{"formula": "BaAu₂HfSe₄", "sg": "No. 23", "xc": "r²SCAN", "direction-averaged hole mass mh (harmonic mean) [mₑ]": 0.614, "G_VRH [GPa]": 8.97, "Hill Young's modulus EH [GPa]": 24.38, "ν (Hill average)": 0.358, "polycrystalline longitudinal sound velocity [km s⁻¹]": 2.359}
{"formula": "Sr2Co3O5", "sg": "Immm", "xc": "GGA-PBEsol", "electronic density of states near the Fermi level (within about 0.2 eV) [states/eV per atom]": 0.888, "degree of spin polarisation around EF [%]": -70.36, "highest spin moment of any atom [μB]": 2.215}
{"formula": "LiNbO3-type zinc metatitanate", "sg": "No. 161", "xc": "HSE", "computed band gap [eV]": 4.53, "expt.": "ZnTiO3 (R-3): band gap 3.06 eV"}
{"formula": "Ac₂SeTeH₂", "sg": "No. 164", "case": "in the unit cell of Ac₂SeTeF₂", "xc": "M06-SX", "computed smallest direct gap [eV]": 3.024}
{"formula": "MoNi₃", "sg": "No. 223", "xc": "LDA", "remark": "doubtful: it includes the strain energy of another functional's geometry", "E − E(Pmmn) [meV atom⁻¹]": 68.75}
{"formula": "In₂Au₄SbBi", "sg": "No. 67", "xc": "r²SCAN", "remark": "doubtful: it includes the strain energy of another functional's geometry", "total energy with respect to the Fmmm-ordered phase [meV atom⁻¹]": 9.178}
{"formula": "Li₂InGaSe₂Te₂", "sg": "No. 39", "xc": "GGA-PBEsol", "formation energy [eV per atom]": -0.67}
{"formula": "RbNa₂Ag₃P₂", "sg": "No. 166", "xc": "PET-OMAD-S (machine-learned potential)", "remark": "without LO-TO splitting", "highest phonon wavenumber at q = 0 (without LO–TO splitting) [cm⁻¹]": 326}
{"formula": "cadmium metaborate (CdB₂O₄)", "sg": "No. 87", "case": "-3.6% uniaxial strain parallel to [001]", "xc": "r²SCAN", "electron band mass [mₑ]": 0.59}
{"formula": "scheelite-type barium molybdate(VI)", "case": "-3% uniaxial strain parallel to [100]", "xc": "HSE", "computed smallest direct gap [eV]": 5.692, "direction-averaged hole mass mh (harmonic mean) [mₑ]": 3.056, "strain-induced change in total energy [meV atom⁻¹]": 2.731, "uniaxial stress (tension positive) [GPa]": -1.614, "expt.": "BaMoO4 (I41/a): optical gap 4.43 eV (at an unstated temperature, by optical absorption, on a single crystal)"}
{"formula": "Ca₂Ni₄AgAs₃", "sg": "No. 115", "xc": "PET-OMat-S (machine-learned potential)", "compression modulus [GPa]": 98}
{"formula": "Mg3CrO6", "sg": "R3", "case": "on the lattice of Mg3MoO6", "xc": "MACE-MPA-0 (machine-learned potential)", "G_VRH [GPa]": 38.92, "Hill Young's modulus EH [GPa]": 103.5, "C11 [GPa]": 177.3, "C12 [GPa]": 81.15, "C13 [GPa]": 52.70, "C33 [GPa]": 188.1}